{"compound": "Mo3InS3", "space_group": "P63/m", "method": "DFT (LDA)", "elastic constant C44 [GPa]": 29.35, "Poisson's ratio (Hill average)": 0.259, "longitudinal speed of sound in a polycrystal [km/s]": 3.637, "transverse speed of sound in a polycrystal [km/s]": 2.074, "elastic Debye temperature [K]": 259.7}
{"compound": "orthorhombic GaAlPAs", "space_group": "Pmm2", "system": "-2.4% uniaxial strain along [010], other dimensions held", "method": "PBE0@PBE", "theoretical band gap [eV]": 2.32}
{"compound": "CuAu-ordered GaAlN2", "method": "HSE06@PBE", "theoretical band gap [eV]": 4.18}
{"compound": "rhombohedral KO3Br", "space_group": "R3m", "method": "DFT (r2SCAN)", "volume [Å³/atom]": 16.8, "experiment": "volume 16.95 Å³/atom (diffraction)"}
{"compound": "MgZnSe2", "space_group": "P3m1", "system": "+1.5% uniaxial strain along [0001]", "method": "DFT (PBE)", "volume [Å³/atom]": 25.3}
{"compound": "orthorhombic GaTaO4", "space_group": "Cmc2_1", "method": "GLLB-SC", "theoretical smallest direct gap [eV]": 4.471}
{"compound": "Mg2ZnO3", "space_group": "I4/mmm", "system": "+4.5% shear strain between [001] and [110]", "method": "HSE06@PBE", "theoretical smallest direct gap [eV]": 4.914}
{"compound": "CaTaCo5Ni5", "space_group": "Cmm2", "method": "DFT (PBE)", "remark": "doubtful: it includes the strain energy of another functional's geometry", "formation energy [eV/atom]": 0.10}